Simulation summary

## rock-salt lead telluride
HSEsol results
θ_Debye: 191 K
expt.: Debye temperature 176.7 K (rock salt, 0 K, from elastic constants, ultrasonic wave velocity)